First-principles data

compound & space group & system & method & remark & result & measured \\
\hline
MnZn12 & Im-3, no. 204 & - & SevenNet-l3i5 (machine-learned potential) & - & lowest optical phonon at the zone centre (negative if imaginary) 47.68 cm⁻¹ & - \\
BeGa2SiN4 & I-42m, no. 121 & - & mBJ & - & mean electron mass 0.34 m_e & - \\
Y3ScGa2Se6 & Cm, no. 8 & ε_biax = +1.6% in the (100) plane, all other strains zero & HSE & - & computed band gap 0.00 eV & - \\
Ba5As3 & P63/mcm, no. 193 & ε_biax = +4.5% in the (0001) plane, all other strains zero & r²SCAN & - & mean distance to the nearest neighbour 3.467 Å; shortest distance from As to its first shell of neighbours 3.410 Å; longest distance from As to its first shell of neighbours 3.637 Å & - \\
Dy2CuO4 & I4/mmm, no. 139 & - & HSE & doubtful & largest spin moment on one atom 4.913 μB & - \\
WCo4NiSi9 & R3m & -2.4% uniaxial strain along [1-100] & r²SCAN & - & volume 12.8 Å³/atom & - \\
Mg2Y3Sn & P-3m1, no. 164 & - & SevenNet-l3i5 (machine-learned potential) & - & lowest optical phonon at the zone centre (negative if imaginary) 73.80 cm⁻¹ & - \\
YAg2Ga2 & I4/mmm, no. 139 & pressurized to 5 GPa & r²SCAN & - & volume 18.6 Å³/atom & - \\
CaMg2Hg3O6 & C2/m, no. 12 & - & v2-sregTM & - & hole mass (harmonic mean over directions) 1.271 m_e & - \\
ZnSnBi2 & Pmmn, no. 59 & - & MACE-MPA-0 (machine-learned potential) & without LO-TO splitting & top optical phonon 117 cm-1 & - \\
Nb2Pd & P4/nmm, no. 129 & - & HSE & doubtful: it includes the strain energy of another functional's geometry & energy of formation -0.30 eV/atom & - \\
C10H6O6 & C2/c, no. 15 & pressurized to 4.5 GPa & rVV10 & - & volume 8.4 Å³/atom & C10H6O6 (C2/c) at ambient pressure: volume = 10.47 Å³/atom (296 K, diffraction) \\
U2Ni3Al & P63/mmc, no. 194 & - & r²SCAN & doubtful & lowest optical phonon at the zone centre (negative if imaginary) 46.97 cm⁻¹ & - \\
PdPtSi2 & Pmc21, no. 26 & - & HISS & - & lowest optical phonon at the zone centre (negative if imaginary) 52.26 cm⁻¹ & - \\
ordered NbBr3.5Cl0.5 & Cm, no. 8 & - & r²SCAN+rVV10 & - & energy of formation -1.34 eV/atom & - \\
ZrTaSn2S8 & P2/m, no. 10 & - & r²SCAN+rVV10 & - & density of states within about 0.4 eV of the Fermi level 0.197 states/eV per atom & - \\
TiFeGa & I4mm & on the lattice of VFeGa & HSEsol & - & elastic Debye temperature 521.2 K & - \\
C14H6Mn2O6 & P-1, no. 2 & pressurized to 3 GPa & r²SCAN+D3(BJ) & - & computed band gap 2.75 eV & - \\
CoZr4N5 & I4/m, no. 87 & collinear AFM, moments changing sign from one (101) plane to the next & r²SCAN & - & density of states within about 0.4 eV of the Fermi level 0.273 states/eV per atom; largest spin moment on one atom 2.079 μB; energy relative to the ferromagnetic start -17.47 meV per Co atom & - \\
GdPtPO & P4/nmm & - & r²SCAN & - & volume 16.5 Å³/atom & - \\
Ti6RhCu & I4/mmm & - & LAK & - & computed band gap 0.00 eV & - \\
nickel monosilicide (NiSi) & C2/m, no. 12 & - & r²SCAN & - & density 6.078 g/cm³; mean distance to the nearest neighbour 2.315 Å; lattice constant a 11.12 Å; lattice constant b 3.689 Å; lattice constant c 4.741 Å; β of the conventional cell 102.8 ° & NiSi (B31 (MnP type), Pnma): density = 5.86 g/cm³ \\
Rb3NbSe2Te2 & Fmm2 & - & HISS & - & computed band gap 2.42 eV & - \\
InMnRh2 & P4/mmm & - & WC & - & orbital moment of the most magnetic element 0.033 μB & - \\